PdTi2BaAs4 (No. 2) was studied in r²SCAN+rVV10, where its volume equals 21.2 Å³/atom.

Within r²SCAN+rVV10, Al3MnPS4 (No. 156) is found to have a largest atomic moment of 3.89 μB, a magnetisation of 0.00 T and a lead of parallel spins over the best other order of -188 meV per magnetic atom.

Within r²SCAN, Mo5V2NbLi4N12 (No. 174) is found to have a calculated band gap of 0.00 eV.

a (10-13)-oriented Mn4NbHf surface (No. 186) was studied in GGA-PBEsol, where its surface energy equals 3.09 J/m2.

Mg3Na2F8 (No. 12) was studied in AFQMC on the volume (with the RPA's size correction), where its bulk modulus by AFQMC equals 57 GPa, its volume by AFQMC equals 12.52 Å³ per atom and its correction by AFQMC to the volume equals 1.0 %.

Cu3Ga2Sb3 (Imm2) was studied in r²SCAN+rVV10, where its volume equals 21.4 Å³/atom.

TaCu4O4 (No. 20) was studied in r²SCAN, where its volume equals 12.7 Å³/atom.

Within HSE06+D3, cyanogen chloride (No. 59) is found to have a volume of 20.5 Å³/atom. Experiment gives CNCl (Pmmn) a volume of 21.63 Å³/atom (diffraction).

Within r²SCAN, Pd4MnH (No. 38) is found to have a volume of 12.9 Å³/atom.

UReO6 (R-3) was studied in r²SCAN+rVV10 (remark: the magnetic order is undecided), where its largest atomic moment equals 0.41 μB, its magnetisation equals 0.10 T, its size of the spin polarisation at Fermi level equals 100 % and its lead of parallel spins over the best other order equals 5 meV per magnetic atom.

IrMn2O6 (No. 14) was studied in r²SCAN+U, where its volume equals 9.9 Å³/atom.

Within r²SCAN+rVV10, MgSn2P2 (R-3m) is found to have a volume of 22.0 Å³/atom.

Mo2Fe3O9 (No. 4) was studied in r²SCAN+U, where its largest atomic moment equals 3.79 μB, its magnetisation equals 0.14 T and its lead of parallel spins over the best other order equals -193 meV per magnetic atom.

Fe2NiSiO6 (No. 14) was studied in HSE, where its formation energy equals -2.03 eV/atom.

Within r²SCAN+U, Fe11O16 (No. 20) is found to have a density of 4.89 g/cm³ and an energy above competing phases of 18 meV/atom.

Within r²SCAN, PtFeSi2 (No. 11) is found to have a lead of parallel spins over the best other order of -70 meV per magnetic atom.